Calculated properties

TaMoSi3C5 [P3m1]
functional: HSE06
remark: doubtful: the average over energy may be far from the value at the Fermi level itself, and can even change the other way
density of states N(E) averaged over approximately EF ± 0.2 eV: 0.185 states/eV per atom

O8 Rb1 S2 V1 [C2/m]
functional: r2SCAN
volume: 14 A^3/atom

Mg2Cd3Se5 [I-4m2]
functional: HSE06
elastic stiffness c33: 61.09 GPa
elastic stiffness c44: 24.19 GPa
ν (Hill average): 0.348
longitudinal wave speed cL in a polycrystal: 3.937 km s⁻¹
transverse elastic wave velocity in the polycrystal: 1.903 km s⁻¹
Debye characteristic temperature from elastic data: 209.9 K

D1a WNi4
functional: r2SCAN
a: 5.688 Å
unit cell dimension c: 3.518 Å
mass density: 12.21 g/cm3
mean NN distance: 2.510 Å
smallest first-neighbour distance of tungsten: 2.520 Å
longest W bond length in the first coordination shell: 2.544 Å
experiment: a = 5.73 Å (tI10)

As2 Ga1 In6 Sb5 [R3m]
functional: PBEsol
volume: 32 A^3/atom

Na2SrSe2 [P-3m1], +2% biaxial strain in the (11-20) plane
functional: MACE-MPA-0+D3(BJ) (machine-learned potential)
strain-induced change in total energy: 4.309 meV atom⁻¹
average in-plane stress (σxx + σyy)/2 (tensile > 0): 1.242 GPa

tetragonal Mo2B [I4/mcm], -0.5% biaxial strain in the (001) plane
functional: LDA
density of states N(E) averaged over approximately EF ± 0.2 eV: 0.702 states/eV per atom

Mo2 N4 Ti1 V1 [P3m1]
functional: PBEsol+DMFT
largest long-lived d-shell local moment in the paramagnetic state: 0.531 Bohr magnetons
largest instantaneous d-electron local moment: 1.796 Bohr magnetons
ratio of the quasiparticle effective mass to the band mass: 1.435

C16H11ClO [P1], +0.5% (001) biaxial strain
functional: r2SCAN+D3(BJ)-ATM
volume: 10 A^3/atom
experiment: unstrained C16H11ClO (P1): volume = 10.22 Å³/atom (100 K, diffraction)

Hf3CdC2 [P63/mmc], +1.6% biaxial strain in the (11-20) plane
functional: PET-OMAD-S (machine-learned potential)
strain-induced change in total energy: 6.484 meV atom⁻¹
average in-plane stress (σxx + σyy)/2 (tensile > 0): 4.041 GPa

Y2GaAl4Si [Amm2], +1.5% biaxial strain in the (001) plane
functional: PBEsol
remark: doubtful
strain-induced change in total energy: 2.259 meV atom⁻¹

Bi2 Sr3 [R-3c]
functional: MS1
remark: doubtful: it includes the strain energy of another functional's geometry
E − E(R-3): 82.23 meV atom⁻¹

Ga4 Sb2 Sn1 Te1 [Fmm2], (001) in-plane biaxial strain of +2.4%, no out-of-plane cell relaxation
functional: r2SCAN+D3(BJ)
strain-induced change in total energy: 10.69 meV atom⁻¹
average in-plane stress (σxx + σyy)/2 (tensile > 0): 2.355 GPa

Cr2S3 [R-3c]
functional: PBEsol
mass density: 4.304 g/cm3
mean NN distance: 2.336 Å
a: 5.928 Å
unit cell dimension c: 15.23 Å
mean bond length between the Cr site and its 6 nearest neighbours: 2.341 Å
experiment: Cr2S3 (phase not stated): density = 3.77 g/cm³ (292 K)

Pb4CdSnS6 [P2/m]
functional: HSE06
ΔHf: -0.5 eV per atom

S2 Se4 Sn3 [P3m1]
functional: r2SCAN+D3(BJ)
calculated lowest direct band-gap energy E_dir: 1.304 eV

Bi1 O6 Pb3 [R-3]
functional: PBEsol
ΔHf: -1.0 eV per atom

Al2 C2 Nb1 Zr3 [P3m1]
functional: PET-OMat-S (machine-learned potential)
volume: 17 A^3/atom

Cu4 Sc3 Si4 [Immm]
functional: r2SCAN
density of states N(E) averaged over approximately EF ± 0.4 eV: 0.234 states/eV per atom

C7H3F2As [P21/m]
functional: r2SCAN+D3(BJ)
volume: 13 A^3/atom

As1 Co1 Cu1 [P4/nmm]
functional: r2SCAN
mass density: 8.345 g/cm3
mean NN distance: 2.369 Å
a: 3.742 Å
unit cell dimension c: 5.611 Å
mean first-shell distance ⟨R⟩ for the Cu site: 2.399 Å

O6 S1 Y2 [I-42m]
functional: PBEsol
ΔHf: -2.8 eV per atom

In1 O3 Sn1 [P-31m], -0.8% (0001) biaxial strain
functional: r2SCAN
median photon energy hν for optical transitions: 6.704 eV
strain-induced change in total energy: 1.393 meV atom⁻¹
average in-plane stress (σxx + σyy)/2 (tensile > 0): -1.507 GPa

Bi1 I6 In1 K2 [R3]
functional: MACE-MPA-0 (machine-learned potential)
volume: 50 A^3/atom

Co1 Ni1 Ru1 [P3m1]
functional: r2SCAN
magnetic moment: 0.9 μB per atom

Bi3 In1 S2 Te4 [R3m]
functional: r2SCAN
electron effective mass m*: 0.23 m₀

C1 Cl2 N2 Sr2 [P-3m1]
functional: optB86b-vdW
electron effective mass m*: 0.77 m₀

Co1 Fe1 Mn4 [P21/m]
functional: HSE06
density of states N(E) averaged over approximately EF ± 0.4 eV: 0.363 states/eV per atom
spin polarization near EF: -39.33 %
largest on-site spin moment: 4.004 Bohr magnetons

ordered TiMoS0.5Se3.5 [P3m1]
functional: vdW-DF2
density of states N(E) averaged over approximately EF ± 0.4 eV: 0.315 states/eV per atom

CdGa4S7 [C2/c]
functional: r2SCAN
mean first-shell distance ⟨R⟩ for the S site: 2.280 Å

C4 Cu1 Ir1 [Cmmm], constrained to the IrCuO4 lattice
functional: HSE06
density of states N(E) averaged over approximately EF ± 0.2 eV: 0.253 states/eV per atom

In2 O3 [P63mc], 12 GPa
functional: HSE06
calculated lowest direct band-gap energy E_dir: 0.525 eV
experiment: In2 O3 (bixbyite, Ia-3) at ambient pressure: band gap = 2.9 eV (direct)